DFT-PBEsol run on Ta3ZnN (tantalum zinc nitride) [Cmcm] finished: enthalpy of formation = -0.62 eV atom⁻¹
HISS run on K2TaAlO6 (potassium tantalum aluminum oxide) [Fm-3m] finished: density of electronic states g(E) within roughly 0.2 eV on either side of the Fermi level = 0.436 states/eV per atom
HSEsol run on Fe5Pt4Ni intermetallic [Pmmm] finished: density of electronic states g(E) within roughly 0.2 eV on either side of the Fermi level = 0.405 states/eV per atom, spin polarisation near the Fermi level = -53.35 %, largest local spin magnetic moment μ_spin = 3.456 Bohr magnetons
PET-OMat-S (machine-learned potential) run on RuCo3Ge3Si [R3] finished: Hill shear modulus = 72.25 GPa, Hill Young's modulus E_H = 188.3 GPa, C11 = 255.2 GPa, C12 = 116.0 GPa, C13 = 98.96 GPa, C33 = 295.9 GPa
DFT-HSE06 run on β-Be3N2, +3% biaxial strain in the (0001) plane, other dimensions held finished: mean nearest-neighbor separation = 1.705 Å, minimum first-shell distance around N = 1.666 Å, longest N–neighbour distance in the first coordination sphere = 1.846 Å
DFT-PBEsol run on Pt3AgNi4 [P2/m] finished: enthalpy of formation = 0.02 eV atom⁻¹
GLLB-SC run on C14H14N4O6 [P-1], at 4.5 GPa finished: computed lowest direct band-gap energy E_dir = 4.022 eV
PBEsol+DMFT run on CrGaF6 (chromium gallium fluoride) [R-3], on the lattice of CrAlF6 finished: maximum long-time d-shell magnetic moment in the paramagnetic phase = 2.940 Bohr magnetons, largest instantaneous d-electron local moment = 3.022 Bohr magnetons
HSE06+D3 run on ordered Al0.25In0.75Br3 [C2], +2.4% biaxial strain in the (100) plane finished: computed E_gap = 3.75 eV
MACE-MPA-0 (machine-learned potential) run on Hf3Zr2VN6 (hafnium zirconium vanadium nitride) [P3m1], -1% biaxial strain in the (0001) plane finished: strain energy per atom = 3.661 meV per atom, average in-plane normal stress (+ tensile, − compressive) = -5.183 GPa
PET-OMAD-S (machine-learned potential) run on Mg4In4Al intermetallic [Cm] finished: enthalpy of formation = -0.04 eV atom⁻¹
mBEEF run on Cr4ZrSe8 [P-3m1] finished: density of electronic states g(E) within roughly 0.4 eV on either side of the Fermi level = 0.270 states/eV per atom, spin polarisation near the Fermi level = 50.08 %, largest local spin magnetic moment μ_spin = 3.072 Bohr magnetons
vdW-DF2 run on In3AlRh2Cu2Fe4Hf4 [Fmm2], +1% biaxial strain in the (001) plane finished: density of electronic states g(E) within roughly 0.4 eV on either side of the Fermi level = 0.587 states/eV per atom, spin polarisation near the Fermi level = 9.42 %
r2SCAN+D3(BJ) run on Sr2SOCl2 [C2] finished: enthalpy of formation = -2.44 eV atom⁻¹
HSE06+D3(BJ) run on C7H13Cl2N [P2_12_12_1], at 1 GPa (remark: doubtful: the cell isn't fully relaxed) finished: mean atomic volume = 8.6 Å³ per atom [measured: C7H13Cl2N (P212121) at ambient pressure: volume = 9.96 Å³/atom (293 K, diffraction)]
DFT-r2SCAN run on La2YIn3S6 (lanthanum yttrium indium sulfide) [C2/m], +2.25% biaxial strain in the (010) plane, other dimensions held (remark: doubtful) finished: average electron effective mass = 1.88 m₀